When tetragonal cesium copper gold iodide Cs2CuAuI6 [I4/mmm, No. 139] is calculated with DFT-PBEsol, the volume is 38.4 Å³/atom.
We ran DFT-r2SCAN on triclinic C7H7N5O2S [P-1, No. 2] and found that its theoretical smallest direct gap is 4.024 eV.
When monoclinic magnesium lead sulfide MgPb3S4 [C2/m, No. 12] (+2% biaxial strain in the (001) plane) is calculated with DFT-HSE06, the longest distance from Mg to its first shell of neighbours is 2.789 Å and the strain normal to the (001) plane is -1.220 %.
When tetragonal Y2SiCrO8 [I-4, No. 82] (at 2 GPa) is calculated with DFT-PBEsol, the onset of strong absorption (10 per μm) is 2.031 eV, the reflectance at 589 nm is 23.02 %, the refractive index at 589 nm is 2.720, the extinction coefficient at 589 nm is 0.543, the refractive index at 193 nm is 2.411 and the extinction coefficient at 193 nm is 0.796.
We ran DFT (LDA) on Ge7Si [Cm] (+2.25% uniaxial strain along [100]) and found that its volume is 22.5 Å³/atom.
We ran DFT-PBEsol on rhombohedral chromium molybdenum silicide Cr3Mo3Si2 [R-3, No. 148] and found that its volume is 12.8 Å³/atom.
We ran ωB97X on trigonal thallium magnesium bismuth iodide TlMgBiI6 [P312, No. 149] and found that its volume is 44.7 Å³/atom.
When corundum-type diindium trioxide [R-3c, No. 167] (+2.25% shear strain between [0001] and [1-100]) is calculated with DFT-r2SCAN (remark: doubtful: the differences between the cells may be largely numerical noise or rounding), the electron effective mass is 0.19 m_e. In experiments on unstrained In2O3 (cubic, Ia-3), the electron mass is 0.3 m_e.
We ran SevenNet-0 (machine-learned potential) on trigonal BaLuO6I [P312, No. 149] and found that its lowest optical phonon at the zone centre (negative if imaginary) is 72.74 cm⁻¹.
When tetragonal barium manganese arsenide BaMnAs [P4/nmm, No. 129] is calculated with PBEsol+DMFT, the largest lasting moment of a d shell in the paramagnet is 2.797 μB and the largest instantaneous moment of a d shell is 3.144 μB.
When rhombohedral intermetallic Sc4PtCo2Ga [R-3m, No. 166] is calculated with DFT-r2SCAN, the elastic constant C13 is 55.40 GPa, the elastic constant C33 is 214.3 GPa, the elastic constant C44 is 59.18 GPa, the largest spin moment on one atom is 1.565 μB, the Poisson's ratio (Hill average) is 0.252 and the longitudinal speed of sound in a polycrystal is 5.308 km/s.
We ran DFT-r2SCAN on trigonal lead strontium tantalum sulfide Pb3SrTa2S9 [P-3m1, No. 164] and found that its theoretical band gap is 0.97 eV.
When orthorhombic SrRhCoSnSi [Imm2, No. 44] is calculated with TM, the volume is 18.9 Å³/atom.
When rhombohedral calcium nickel palladium oxide Ca2NiPdO6 [R-3, No. 148] (R-3 order with 100% unlike pairs) is calculated with PBEsol+U, the electron effective mass is 3.98 m_e.
We ran DFT-PBEsol on tetragonal intermetallic Ta5Fe [P4/mmm, No. 123] and found that its volume is 16.4 Å³/atom.
We ran DFT (LDA) on orthorhombic KCNS (+1% uniaxial strain along [100]) and found that its electron effective mass is 0.80 m_e.
We ran DFT-r2SCAN on orthorhombic intermetallic ScNi2Pt2Au [Imm2, No. 44] (+1.6% biaxial strain in the (001) plane) and found that its density of states within about 0.2 eV of the Fermi level is 0.744 states/eV per atom, its energy relative to the unstrained cell is 6.202 meV/atom and its mean in-plane stress, positive in tension is 4.127 GPa.
We ran DFT-HSE06 on Nb2WReS8 [Pm] and found that its theoretical band gap is 0.00 eV.
When monoclinic scandium gallium nitride Sc5Ga3N8 [P2/m, No. 10] is calculated with DFT-r2SCAN (remark: doubtful), the electron effective mass is 0.41 m_e.
When Zn2GaPN4 [I-4] is calculated with DFT-PBEsol, the lattice constant a is 4.461 Å, the lattice constant c is 8.494 Å, the density is 5.648 g/cm³ and the mean distance to the nearest neighbour is 1.787 Å.
We ran DFT (LDA) on monoclinic K2LiAgPbO4 [Cm, No. 8] (remark: doubtful: it includes the strain energy of another functional's geometry) and found that its formation energy is -1.40 eV/atom.
We ran PBEsol+DMFT on hexagonal intermetallic Ni3Sn [P63/mmc, No. 194] (-2% uniaxial strain along [0001]) and found that its largest lasting moment of a d shell in the paramagnet is 0.084 μB, its largest instantaneous moment of a d shell is 0.983 μB and its mass enhancement of the quasiparticles is 1.500.
We ran DFT-PBEsol on Cu2Sb-type manganese aluminum germanide [P4/nmm, No. 129] (-2.25% biaxial strain in the (001) plane) and found that its strain normal to the (001) plane is 1.461 %.
We ran DFT-PBEsol on rhombohedral barium strontium copper arsenide Ba2SrCu3As3 [R32, No. 155] and found that its theoretical band gap is 0.00 eV.
When Nb4CoPtAl6 [P-3m1] (-2.4% biaxial strain in the (0001) plane) is calculated with DFT-PBEsol, the volume is 14.5 Å³/atom.
We ran DFT-PBEsol on monoclinic intermetallic MnPd2Ni6 [C2/m, No. 12] and found that its density of states within about 0.2 eV of the Fermi level is 1.309 states/eV per atom, its spin polarisation near the Fermi level is -59.61 % and its largest spin moment on one atom is 3.272 μB.
When La3Cu3Bi4 [I-43d] (+2% uniaxial strain along [110]) is calculated with DFT-r2SCAN, the energy relative to the unstrained cell is 3.160 meV/atom and the uniaxial stress, positive in tension is 2.021 GPa.
We ran PET-OMat-S (machine-learned potential) on tetragonal intermetallic Nb4W5Ta [P4/mmm, No. 123] and found that its elastic constant C44 is 46.49 GPa, its Poisson's ratio (Hill average) is 0.383, its longitudinal speed of sound in a polycrystal is 4.626 km/s, its transverse speed of sound in a polycrystal is 2.013 km/s and its elastic Debye temperature is 262.6 K.
We ran rev-vdW-DF2 on trigonal zirconium tungsten selenide ZrW4Se10 [P-3m1, No. 164] and found that its formation energy is -0.46 eV/atom.
When trigonal Mg3Zn5S6Te2 [P3m1, No. 156] is calculated with PET-OMAD-S (machine-learned potential), the elastic constant C44 is 16.90 GPa, the Poisson's ratio (Hill average) is 0.338, the longitudinal speed of sound in a polycrystal is 4.716 km/s, the transverse speed of sound in a polycrystal is 2.335 km/s and the elastic Debye temperature is 275.9 K.
When δ-NbNi3 (-3% uniaxial strain along [100]) is calculated with SG4, the volume is 11.8 Å³/atom. Experiment gives unstrained NbNi3 (Pmmn) a volume of 12.44 Å³/atom (diffraction).
When rhombohedral yttrium copper oxide YCuO3 [R-3c, No. 167] (+0.8% biaxial strain in the (0001) plane) is calculated with HSE12s, the volume is 10.5 Å³/atom.